TaGe (Fm-3m) was studied in r2SCAN-L, where its volume equals 18.1 Å³ per atom.
tetragonal Mg3Sc4Ta (P4/mmm) was studied in r²SCAN, where its volumetric mass density equals 3.991 g/cm3, its mean nearest-neighbour distance equals 3.109 Å, its lattice parameter a equals 3.158 Å, its lattice parameter c equals 18.09 Å and its mean distance between the tantalum site and the 12 closest atoms equals 3.071 Å.
cubic NaRa2O6I (Fm-3m) was studied in PET-MAD-S 1.6 (machine-learned potential) (remark: without LO-TO splitting), where its highest-frequency Γ mode without LO–TO splitting equals 652 1/cm.
rhombohedral Ti2V3Fe (R-3m) was studied in MACE-MPA-0 (machine-learned potential) (remark: doubtful: it relaxed to a cell whose proportions differ from the given one's by over 8%), where its formation energy equals -0.11 eV per atom.
tetragonal GeSiC2 (P-4m2) (at 4 GPa) was studied in PET-OMAD-S (machine-learned potential), where its volume equals 10.9 Å³ per atom.
Within GGA-PBEsol, AlB2-type ZrB2 (P6/mmm) (-1.6% uniaxial strain along [1-100]) (remark: without LO-TO splitting) is found to have a highest-frequency Γ mode without LO–TO splitting of 832 1/cm.
tetragonal Mn4HgSeTe4 (I-4) was studied in WC (remark: not the ground state), where its magnetic moment equals 2.00 μB per atom.
Within GGA-PBEsol, monoclinic Ga2SeS (P2/m) (remark: doubtful: it relaxed to a cell whose proportions differ from the given one's by over 8%; without LO-TO splitting) is found to have a highest-frequency Γ mode without LO–TO splitting of 360 1/cm. When GaSe0.5S0.5 (alloy, layered hexagonal, P63/mmc) is measured, the highest zone-centre phonon is 340 cm⁻¹ (Raman spectroscopy).
Within HSE12s, tetragonal TiSiC2 (P-4m2) (+2% uniaxial strain along [001], other dimensions held) is found to have a calculated minimum direct energy gap of 0.959 eV.
body-centered cubic columbium (+1.5% uniaxial strain along [001]) was studied in MEAM (force field), where its strain energy per atom equals 1.793 meV per atom and its applied uniaxial stress (σ > 0 for tension) equals 2.124 GPa.
Within HSE06, CdGaSbSe (R3m) is found to have a calculated minimum direct energy gap of 0.888 eV.
Within DSH, monoclinic KSbSe2 (C2/c) is found to have a calculated minimum direct energy gap of 2.377 eV.
Within BEEF-vdW, monoclinic InAl3N2Sb2 (Cm) is found to have a formation energy of -0.28 eV per atom.
Within LDA, cubic InSnBi (F-43m) is found to have a volume of 32.0 Å³ per atom.
Li2GaF5 (P4/mmm) was studied in HSE06, where its formation energy equals -2.62 eV per atom.
Within MS-PBEl, cubic Ti3Rh (Pm-3n) is found to have a density of states N(E) averaged over approximately E_F ± 0.2 eV of 1.420 states/eV per atom.
Within rSCAN, IrRhCdPb (F-43m) is found to have a formation energy of 0.08 eV per atom.
monoclinic Al4Si4TeS3 (Pm) was studied in r2SCAN+rVV10, where its formation energy equals -0.60 eV per atom.
BaPtPb3 (I4mm) was studied in optB88-vdW, where its softest optical mode frequency at q = 0 (negative if unstable) equals 29.22 1/cm.
hexagonal MoAs (molybdenum monoarsenide) (P-6m2) was studied in r²SCAN, where its calculated band gap E_g equals 0.00 eV.
Within HSEsol, RuCuBi2O6 (R3) (remark: not the ground state; doubtful) is found to have a volume of 12.9 Å³ per atom.
Within GGA-PBEsol, tetragonal Al2CO (aluminium monoxycarbide) (I-42d) (remark: without LO-TO splitting) is found to have a highest-frequency Γ mode without LO–TO splitting of 804 1/cm.
Within SevenNet-0 (machine-learned potential), monoclinic LaFCl2 (C2/c) is found to have a softest optical mode frequency at q = 0 (negative if unstable) of 56.45 1/cm.
rhombohedral MnCo4Ga3 (R-3m) (-1.2% biaxial strain in the (0001) plane) was studied in HSE06 (remark: doubtful: the run may have ended in a false, metastable or unconverged electronic or spin state), where its volume equals 13.1 Å³ per atom.
tetragonal CoNi5Mg2C2 (I4/mmm) was studied in r²SCAN (remark: doubtful: the cells may be in different spin or electronic states, so their differences needn't come from the stated change), where its density of states N(E) averaged over approximately E_F ± 0.4 eV equals 0.549 states/eV per atom and its mixing enthalpy with respect to Pm-3m Co3MgC and Pm-3m Ni3MgC equals -14.77 meV per atom.
tetragonal IrPt4 (I4/m) (+1% uniaxial strain along [110]) was studied in r²SCAN, where its lattice parameter c equals 3.902 Å, its volumetric mass density equals 21.40 g/cm3, its mean nearest-neighbour distance equals 2.751 Å, its smallest first-neighbour distance of platinum equals 2.750 Å, its maximum first-shell bond length around platinum equals 2.827 Å and its mean lateral strain ε_lat equals -0.368 %.
Within r²SCAN, rhombohedral LaLuS2 (R3m) (remark: doubtful) is found to have a mean Fermi speed of 3.718 10⁵ m/s.
Within HSE06, tetragonal MgHg2ZnS4 (I-42m) is found to have a volume of 23.5 Å³ per atom.
AgRhO2 (P63/mmc) was studied in PET-MAD-S 1.6 (machine-learned potential), where its volume equals 12.7 Å³ per atom.
Within BLYP, rhombohedral ZnGeSe3 (R-3) is found to have a density of states N(E) averaged over approximately E_F ± 0.2 eV of 0.091 states/eV per atom.
tetragonal In4BiSb3 (I4mm) was studied in r²SCAN, where its density of states N(E) averaged over approximately E_F ± 0.2 eV equals 0.311 states/eV per atom.
Within GGA-PBEsol, rhombohedral Cd3HgSb4As4 (R3m) is found to have a density of states N(E) averaged over approximately E_F ± 0.4 eV of 0.385 states/eV per atom.